DFT results

PtNiSi2 [Pm], Ge substitutional on Si (GeSi) (next to 2 Ni, 4 Pt and 5 Si), 8.33% Ge by r2SCAN -> a 4.846 angstrom, unit-cell parameter b 3.330 angstrom, unit-cell edge length c 9.780 angstrom, mean dopant-site bond length (CN = 11) 2.712 angstrom, ΔV_atom/V_atom 0.952 %
berndtite (SnS2) [P-3m1], sheet, 2 layers by HSE06@PBE -> computed E_g^dir 2.537 eV; vs expt.: bulk SnS2 (P-3m1): smallest direct gap 2.88 eV (optical measurement)
Li3AgPCl [R3m] by PBEsol -> mean atomic volume 20 A^3/atom
Ta2NbGe4Si2 [C222], (001) face, 20.0 Å film by PBE -> vacuum work function 4.4 eV
SnPtS2Se2 [C2/m] by PBE+D3(BJ) -> mean interlayer spacing ⟨d⟩ 5.719 angstrom
CuO [P42/mmc], As substitutional on O (AsO), 1 in 16 by PBEsol -> electronic DOS in a window of about ±0.4 eV centered on the Fermi energy 0.500 states/eV per atom
ZrWCS [P-6m2], neutral O interstitial, 32-atom cell by PBEsol -> electronic DOS in a window of about ±0.4 eV centered on the Fermi energy 0.378 states/eV per atom
CoCl2 [P-3m1], sheet, 1 layer by LDA (VWN)+U -> magnetic moment 1.0 μB/atom
Si2CGe [R3m], neutral antisite Ge on the Si sublattice (GeSi) (4-fold site), under +0.5% of biaxial strain in the (0001) plane (on the ordered crystal's own axes), 28-atom cell, from the pure elements by PBE -> defect formation enthalpy ΔH_f 0.6 eV
CdZnO2 [P3m1], Al substitutional on Zn (AlZn), 1 in 9 by PBEsol -> a 3.362 angstrom, unit-cell edge length c 5.664 angstrom, mean dopant-site bond length (CN = 4) 1.818 angstrom, ΔV_atom/V_atom -0.537 %
Ti2CN [P4/mmm], Nb substitutional on Ti (NbTi) (next to 4 C and 2 N), 1 in 16 by PET-MAD-S 1.6 (machine-learned potential) -> substitutional energy 1.0 eV
Nb2CN [C2/m], (010) face, 7.9 Å film by PBE -> mean nearest-neighbour distance 2.115 angstrom, height difference between the highest and lowest nuclei in the film 6.417 angstrom, minimum atomic pair distance r_min 2.071 angstrom
NaBi, (110) film, about 12 Å thick ({100} on the underlying cubic axes), with Ag for the outermost Na by PBEsol -> vacuum work function 4.5 eV
wurtzite InN [P63mc], (10-10) surface, 9.2 Å film by MACE-MPA-0+D3(BJ) (machine-learned potential) -> γ_surf 1.6 J m⁻²
Ta2O5 [Cmmm], (010) face, 6.5 Å film by PW91 -> ionisation energy 5.4 eV
SnCd2Se2Te [P-3m1] by MACE-MPA-0 (machine-learned potential) -> mean atomic volume 27 A^3/atom
4H-SiC, (10-10) face, 5.3 Å film, hydrogen-capped by PBEsol -> ionisation energy 5.1 eV
Cu4ICl3 [P-43m] by WC -> harmonic mean of the directional hole effective masses 0.577 m_0
LiMgPdHg [F-43m] by PBEsol (remark: doubtful: it includes the strain energy of another functional's geometry) -> ΔH_f -0.5 eV/atom
YTlBr4 [Cmmm], (010) surface, 15.7 Å film by PBE -> computed E_g^dir 2.804 eV
TiTaMo2Si8 [C222], neutral H interstitial (H_i), 24-atom cell, from the pure elements by WC (remark: doubtful: it includes the strain energy of another functional's geometry) -> defect formation enthalpy ΔH_f 0.9 eV
MnPtSb [F-43m], (110) face, 11.0 Å film by r2SCAN -> computed bandgap 0.0 eV
ZnCdSe2 [R3m], neutral missing Zn atom (VZn), 28-atom cell, from the pure elements by PET-OMat-S (machine-learned potential) -> defect formation enthalpy ΔH_f 3.2 eV
SrTe, (110) film, about 9 Å thick, with Ba for the outermost Sr by PBE -> computed bandgap 1.5 eV
Nb2AsP [Pc], (010) face, 9.6 Å film by PBE -> vacuum work function 4.0 eV
HfSnS4 [Imma], (110) face, 7.8 Å film by HSE06@PBE -> computed bandgap 1.7 eV
KBiS2 [R-3m], (10-10) surface, 10.8 Å film by r2SCAN+SOC (remark: doubtful: it includes the strain energy of another functional's geometry) -> γ_surf 0.5 J m⁻²
AgP2SbSe6 [C2], sheet, 1 layer by HSE06@PBE -> computed E_g^dir 2.437 eV
TaMo2 [Cmcm] by EAM (force field) -> bulk modulus K 237 GPa
bcc Fe [Im-3m], neutral H interstitial, 32-atom cell, from the pure elements by MACE-MPA-0 (machine-learned potential) -> defect formation enthalpy ΔH_f 0.4 eV
CdMnSe2 [R3m], (11-20) face, 4.3 Å film by PBE -> largest on-site spin moment 4.303 μ_B
AgNO2 [Imm2], sheet, 2 layers by rVV10 -> ionisation energy 6.6 eV